r2SCAN meta-GGA predicts that Ir₂As (space group Fm-3m, no. 225) (spin polarization neglected) has a volume per atom of 15.7 Å^3/atom.
r2SCAN+rVV10 predicts that Sb₂TeI (space group R-3m, no. 166) has a volume per atom of 35.9 Å^3/atom.
r2SCAN meta-GGA gives MgScS₂ (space group I4₁/amd, no. 141) (spin polarization neglected) a bulk modulus K of 91 GPa.
HSE06 hybrid DFT predicts that Sr2OI2 (space group Ibam) has a calculated Eg (direct) of 4.44 eV.
DD-r2SCANH with spin-orbit coupling predicts that RbBiF₆ (space group R-3, no. 148) has a calculated band-gap energy of 8.56 eV.
r2SCAN+rVV10 predicts that VSeI (space group P-3m1, no. 164) has a calculated Eg (direct) of 0.39 eV.
r2SCAN+D4 predicts that rhombohedral AsI₃ has a static dielectric constant of 10.3. As measured, it has a static permittivity of 5.4 (D0_5, trigonal, at 375 MHz).
rev-vdW-DF2 predicts that Ge₃TeCl₄ (space group C2, no. 5) has a calculated density of 3.60 g/cm³ and a decomposition energy (negative if stable) of 117 meV per atom.
r2SCAN+U predicts that Li2ZnSiO4 (space group I-4) has a calculated band-gap energy of 4.65 eV.
r2SCAN+rVV10 predicts that KVBr₃ (space group Pnma, no. 62) has a volume per atom of 28.4 Å^3/atom.
r2SCAN meta-GGA predicts that AcNpO₄ (space group C2/c, no. 15) has a calculated Eg (direct) of 0.98 eV.
r2SCAN meta-GGA gives BaBO₂Cl (space group P2₁, no. 4) a volume per atom of 19.1 Å^3/atom.
r2SCAN meta-GGA gives CaRu2Si2 (space group I4/mmm) a magnetic moment per atom of 0.00 μ_B/atom.
DFT (PBEsol) gives K₂RhAs₂ (space group Cmcm, no. 63) a magnetic moment per atom of 0.00 μ_B/atom.
r2SCAN+rVV10 gives KFe₄As₄ (space group Cmmm, no. 65) a magnetic moment per atom of 0.00 μ_B/atom.
r2SCAN meta-GGA predicts that Cs₄Ni₃RhO₈ (space group Amm2, no. 38) has a formation energy from the elements of -1.26 eV/atom.
r2SCAN meta-GGA gives ThIr2Si2 (space group P4/nmm) a volume per atom of 17.3 Å^3/atom.
r2SCAN meta-GGA gives NaTiCl4 (space group Fmmm) a formation energy from the elements of -1.93 eV/atom.
r2SCAN meta-GGA predicts that Rb2NaIrO6 (space group Fm-3m) has a volume per atom of 15.0 Å^3/atom.
r2SCAN meta-GGA predicts that MnCr₂S₄ (space group C2/m, no. 12) has a maximum atomic magnetic moment μ_max of 4.22 μ_B, a μ0M of 0.00 T and a FM stabilisation energy against the most favourable competing order of -3 meV per magnetic atom. Experimentally, MnCr2S4 (Fd-3m) has an ordered moment of 4.7 μB (for Mn, at 4.2 K, by neutron diffraction). Experimentally, MnCr2S4 (spinel, Fd-3m) has a saturation moment per atom of 0.171 μB (1.5 K, extrapolated to zero field, magnetization).
r2SCAN meta-GGA predicts that Sr₄CaPtTl₂ (space group Fmmm, no. 69) has a formation energy from the elements of -0.55 eV/atom.
r2SCAN+U predicts that K₂CrReO₆ (space group R3, no. 146) has a calculated density of 4.79 g/cm³.
r2SCAN+U gives Bi3CrO6 (space group P21/m) a calculated density of 7.79 g/cm³ and a decomposition energy (negative if stable) of 55 meV per atom.
r2SCAN meta-GGA gives Ba2Au (space group Fm-3m) a calculated band-gap energy of 0.00 eV.